Simulation summary

compound  space group  case  functional  remark  result  measured
LiNaAl2Se4  I-42m, tetragonal  fixed LiAgAl2Se4 cell  DFT-PBEsol  -  mean nearest-neighbor separation 2.439 Å; average of the 4 shortest interatomic distances from the Na site 2.680 Å  -
LaAgS  P4/nmm, tetragonal  -  r2SCAN+D3(BJ)  -  formation energy -1.19 eV per atom  -
GaP5  C2/c, monoclinic  under 6 GPa  rev-vdW-DF2  -  volume per atom 15.7 Å³/atom  -
Ba2Pt3CuSn4  P-4m2, tetragonal  +4.5% strain applied along the [001] axis  DFT-PBEsol  doubtful  total energy per atom referenced to zero strain 10.68 meV per atom  -
V2Fe3Al  P4/mmm  -  DFT (r2SCAN)  doubtful  density of states within about 0.2 eV of the Fermi energy 0.797 states/eV per atom; spin polarization P close to the Fermi level -2.27 %; maximum local spin moment 1.552 Bohr magnetons  -
Ti2Ni4InGa  P4/mmm  -  DFT (LDA)  -  volume per atom 12.8 Å³/atom  -
FeAu2In  Pmmm, orthorhombic  -  DFT-PBEsol  -  maximum zone-centre phonon frequency ω_max of the modelled cell 177.9 1/cm; VRH Poisson's ratio 0.373; speed of sound (longitudinal, polycrystalline) 3.681 km/s; shear sound speed (polycrystalline) 1.658 km/s; elastic Debye temperature θ_D 218.4 K  -
Hf2Te  C2/m, monoclinic  biaxially strained by +1% in the (001) plane  hybrid DFT (HSE06)  -  theoretical bandgap 0.00 eV  -
V  Im-3m  +2% biaxial strain in the (111) plane, other dimensions held  TM  -  density of states within about 0.2 eV of the Fermi energy 1.855 states/eV per atom; ⟨v_F⟩ 3.745 10⁵ m/s; total energy per atom referenced to zero strain 12.57 meV per atom; mean in-plane stress (negative in compression) 7.757 GPa  -
LaInGeN2O2  P3m1  -  MS-PBEl  -  average electron effective mass 0.36 mₑ  -
CrPd3  I4/mmm, tetragonal  under 5 GPa  LAK  -  density of states within about 0.2 eV of the Fermi energy 1.145 states/eV per atom; spin polarization P close to the Fermi level 65.29 %; maximum local spin moment 3.468 Bohr magnetons  -
Zr3IrCoNiAl3  P-6, hexagonal  biaxially strained by +1.2% in the (0001) plane  DFT (r2SCAN)  -  density of states within about 0.2 eV of the Fermi energy 0.473 states/eV per atom; mean in-plane stress (negative in compression) 1.703 GPa  -
Ir2Sn2SeS  Pc, monoclinic  biaxially strained by +2.4% in the (010) plane  DFT-PBEsol  -  theoretical E_g^dir 0.688 eV  -
MgZnPb  P63/mmc  -  DFT (r2SCAN)  -  formation energy 0.07 eV per atom  -
LuFe2CoC  P4/mmm  -  DFT-PBEsol  doubtful: the cell is unstable against strain in DFT  isotropic shear modulus μ (Hill approximation) 100.2 GPa; E_Hill 259.3 GPa; single-crystal elastic constant C11 400.7 GPa; single-crystal elastic constant C12 137.5 GPa; single-crystal elastic constant C13 120.7 GPa; single-crystal elastic constant C33 336.0 GPa  -
C5H11NO2  P21/c, monoclinic  under 6 GPa  HSE06+D3(BJ)  -  volume per atom 6.5 Å³/atom  C5H11NO2 (P21/c) at ambient pressure: volume = 8.79 Å³/atom (100 K, diffraction)
Au2Pb3  P63/mmc, hexagonal  biaxially strained by +1% in the (0001) plane  PET-MAD-S 1.6 (machine-learned potential)  -  volume per atom 27.6 Å³/atom  -
IrGa  R-3m, rhombohedral  -  hybrid DFT (HSE06)  doubtful: it includes the strain energy of another functional's geometry  total energy with respect to the Pnma structure 39.74 meV per atom  -
CdSnZn2Te4  I-4, tetragonal  -  PET-MAD-S 1.6 (machine-learned potential)  -  minimum optical phonon frequency ω_min at the Γ point (imaginary modes negative) 29.60 1/cm  -
CuAsN2  I-42d  on the lattice of CuPN2  vdW-DF2  -  isotropic shear modulus μ (Hill approximation) 43.70 GPa; E_Hill 124.4 GPa; single-crystal elastic constant C11 311.2 GPa; single-crystal elastic constant C12 262.9 GPa; single-crystal elastic constant C13 249.4 GPa  -
Sn3Pb3S2Te4  Pm  -  DFT-PBEsol  -  volume per atom 29.7 Å³/atom  -
Co2Ag2Cu  R3m, rhombohedral  -  MACE-MPA-0 (machine-learned potential)  -  single-crystal elastic constant C44 37.66 GPa; VRH Poisson's ratio 0.337; speed of sound (longitudinal, polycrystalline) 4.502 km/s; shear sound speed (polycrystalline) 2.232 km/s; elastic Debye temperature θ_D 308.4 K  -
Sr2YVO6  P21/c  at 8 GPa  DFT (r2SCAN)  -  volume per atom 12.6 Å³/atom  -
Cu2Sb-type MnAlGe  P4/nmm, tetragonal  -  PBEsol+SOC  -  net magnetic moment μ 0.59 Bohr magnetons per atom  saturation moment per atom = 0.567 μB (Cu2Sb type, spontaneous moment)
La2NiAl4Ge2  I4/mmm, tetragonal  -  PET-OMat-S (machine-learned potential)  -  minimum optical phonon frequency ω_min at the Γ point (imaginary modes negative) 68.04 1/cm  -
HfTiFe3Sb2  R3m, rhombohedral  -  revTPSS  -  formation energy -0.44 eV per atom  -
Mg6MnAs2  P-62m  -1.5% uniaxial strain along [0001]  PET-OMat-S (machine-learned potential)  -  volume per atom 19.5 Å³/atom  -
Ca2SbPO6  Cmcm  -  DFT (r2SCAN)  -  theoretical E_g^dir 3.451 eV  -
NbMoS4  R3m, rhombohedral  under 3 GPa  rev-vdW-DF2  -  theoretical bandgap 0.00 eV  -
Hg2Mg2S3Te  P4mm, tetragonal  -  PET-OMat-S (machine-learned potential)  without LO-TO splitting  highest-frequency Γ mode without LO–TO splitting 333 1/cm  -
Cs3Au2I  P4/mmm, tetragonal  -  DFT-PBEsol  without LO-TO splitting  highest-frequency Γ mode without LO–TO splitting 81 1/cm  -
VMoSi3C5  P3m1, trigonal  -  PET-MAD-S 1.6 (machine-learned potential)  -  formation energy -0.05 eV per atom  -